With r2SCAN, we obtain for the (201) facet of B₂O₃ (boron trioxide) in Cc an E_surf of 0.79 J/m2. Measurements on B2O3 (phase not stated) find a mean surface energy of 0.096 J/m² (solid).

Calculations on Cu₂NiF₈ in P2₁ with r2SCAN+U yield a B0 of 69 GPa.

With r2SCAN, we obtain for InTaF3 in R-3 a ΔHf of -2.40 eV atom⁻¹.

Calculations on NbFeNiAs in Pnma with r2SCAN+rVV10 yield a maximum local magnetic moment of 2.59 μ_B, a saturation magnetisation μ_0M_s of 0.00 T, a magnitude of the spin polarization at the Fermi level of 0.00 % and an energy change from FM to the most stable non-FM ordering of -9 meV per magnetic atom.

With r2SCAN, we obtain for BaNb2Co2As4 in Pmna (remark: the magnetic order is undecided) a maximum local magnetic moment of 1.18 μ_B, a saturation magnetisation μ_0M_s of 0.00 T, a magnitude of the spin polarization at the Fermi level of 0.00 % and an energy change from FM to the most stable non-FM ordering of -2 meV per magnetic atom.

Calculations on Na₂Si in Fd3̄m with r2SCAN yield a cell volume per atom of 27.6 Å³ per atom.

Calculations on CuB₂O₄ (copper metaborate) in I4̄2d with r2SCAN+U+rVV10 yield an altermagnetic (AM) stabilisation energy ΔE = min(E_non-AM) − min(EAM) of -0.1 meV per magnetic atom.

Calculations on Na₅LaO₄ in Pmmn with r2SCAN0 yield a cell volume per atom of 16.7 Å³ per atom.

Calculations on Mg₂ScTi₂VN₆ in P3m1 with PBEsol yield a shear modulus G of 169 GPa and a Young's modulus E of 406 GPa.

With r2SCAN, we obtain for Ru₂CuSn in P3 a ΔHf of 0.02 eV atom⁻¹.

Calculations on BaSr₃Pt₃Au₂ in Cmcm with r2SCAN yield a cell volume per atom of 27.2 Å³ per atom.

With r2SCAN, we obtain for the (331) facet of YNi₂ in Fd3̄m (no spin) an E_surf of 1.61 J/m2.

Calculations on VWSn2 in P2/c with r2SCAN yield a cell volume per atom of 23.1 Å³ per atom.

With r2SCAN, we obtain for LaPt in P6₃/mmc a ΔHf of -1.22 eV atom⁻¹. In the lab, LaPt (Cmcm) shows a formation enthalpy of -199 kJ/mol, or -1.03 eV/atom (298 K, high temperature calorimetry).

Calculations on WSb₂Se₅ in P6₃/mmc with r2SCAN+rVV10 yield a density of 7.02 g/cm3, a decomposition energy (negative if stable) of 225 meV per atom, an atomization energy per atom of 3.62 eV atom⁻¹ and a DOS at the Fermi level of 0.11 per eV per atom.

With HSE06, we obtain for Ba₂Ni₂O₅ in R3̄m a maximum local magnetic moment of 1.84 μ_B, a saturation magnetisation μ_0M_s of 0.00 T and an energy change from FM to the most stable non-FM ordering of -294 meV per magnetic atom.

With HSE06, we obtain for NdRu2O5 in Pnma (remark: 4f moments left out) a net magnetic moment μ of 0.00 Bohr magnetons per atom.

Calculations on CsNdHgPo₃ in Cmcm with r2SCAN+rVV10 (remark: 4f moments left out) yield a net magnetic moment μ of 0.00 Bohr magnetons per atom.

With r2SCAN, we obtain for La₂YRhO₆ in Pmn2₁ a net magnetic moment μ of 0.00 Bohr magnetons per atom.

With r2SCAN, we obtain for HfMnCo₂B₂ in P6/mmm a B0 of 245 GPa.

Calculations on CuZr₂O₅ in P2₁2₁2₁ with r2SCAN yield a cell volume per atom of 12.6 Å³ per atom.

Calculations on A-type yttria in P3̄m1 with DD-r2SCANH with spin-orbit coupling yield a calculated energy band gap of 6.77 eV. As measured, Y2O3 (Ia-3) has a band gap of 5.6 eV (approximate).

With r2SCAN+U, we obtain for NiHf(BO₃)₂ in R3̄ a cell volume per atom of 9.7 Å³ per atom.

With r2SCAN, we obtain for Ba3Sn3N4 in I4mm a ΔHf of -0.45 eV atom⁻¹.

Calculations on the (131) facet of Mo₃B in Cmcm with r2SCAN yield an E_surf of 3.02 J/m2.

Calculations on HoMnPS in P2₁/c with r2SCAN+rVV10 yield a density of 6.09 g/cm3 and a decomposition energy (negative if stable) of 122 meV per atom.

Calculations on Cu₄Si₃ in R3̄m with r2SCAN yield a cell volume per atom of 14.0 Å³ per atom.

Calculations on Ti11CrGa6 in P-62m with r2SCAN yield a density of 5.68 g/cm3, a decomposition energy (negative if stable) of 120 meV per atom, an atomization energy per atom of 4.34 eV atom⁻¹ and a DOS at the Fermi level of 0.72 per eV per atom.

With the RPA on formation and cohesion (on r2SCAN's orbitals), we obtain for ordered Ba₀.₅Sr₀.₅In₂ in Imm2 an E_coh (RPA) of 2.71 eV atom⁻¹.

Calculations on the (201) facet of HfSb in P2₁3 with r2SCAN yield an E_vac − EF of 4.34 eV.

Calculations on the (011̄8) facet of Th₄Ir₇Cu in R3̄m with r2SCAN yield an E_surf of 1.87 J/m2.

With r2SCAN, we obtain for enargite-type copper thiophosphate a cell volume per atom of 17.1 Å³ per atom. As measured, it has a volume of 17.52 Å³/atom (diffraction).